Computed values

Calculations on TiFeNiAl (space group P4/nmm) with r²SCAN (remark: the magnetic order is undecided) yield a net magnetic moment μ of 0.00 μB/atom.
In the lab, As4CaRh6 (P-6m2) shows a volume of 15.33 Å³/atom (diffraction). Calculations on As4CaRh6 (space group P-6m2) with GGA-PBE yield a volume per atom of 15.8 A^3/atom.
With r²SCAN, we obtain for LaSSe (space group C2/m) a ρ of 4.93 g/cm3 and a cohesive energy of the solid of 5.22 eV per atom.
Calculations on F2KNi (space group P4/mmm) with r²SCAN+U yield a largest atom-resolved magnetic moment of 1.05 μB, a saturation magnetization of 0.00 T and an energy by which FM order is favored over the best competing order of -30 meV per magnetic atom.
With r²SCAN+rVV10, we obtain for GeKP (space group P63mc) a volume per atom of 24.8 A^3/atom.
With r²SCAN+rVV10, we obtain for ScInSe2 (space group R-3m) a volume per atom of 25.0 A^3/atom.
Calculations on Mn2Ni3Si3 (space group P63/mcm) with r²SCAN yield a ρ of 5.95 g/cm3, an E_compound − E_competing phases of 219 meV/atom, a cohesive energy of the solid of 4.60 eV per atom and an electronic density of states at the Fermi level N(EF) of 0.38 per eV per atom.
With r²SCAN+rVV10, we obtain for the (100) surface of Cs2CuSb (space group Cmcm) a semi-local DFT ionization potential (IP) of 1.52 eV and a CBM depth below vacuum (semi-local functional) of 0.14 eV.
Calculations on Cs2FeO5P (space group Cc) (transition: Néel) with r²SCAN+U fit to orders, mean field yield a Néel temperature in the mean-field approximation from a fit to the energies of magnetic configurations of 857 K.
Calculations on BaO8ReV2 (space group P-3m1) with r²SCAN yield a ρ of 4.82 g/cm3, an E_compound − E_competing phases of 35 meV/atom and a cohesive energy of the solid of 6.00 eV per atom.
Calculations on Li3O9Ti4 (space group Cm) with r²SCAN yield a net magnetic moment μ of 0.01 μB/atom.
With r²SCAN, we obtain for COs3Zr5 (space group P4/mmm) a ρ of 11.10 g/cm3, an E_compound − E_competing phases of 42 meV/atom, a cohesive energy of the solid of 7.34 eV per atom and an electronic density of states at the Fermi level N(EF) of 0.48 per eV per atom.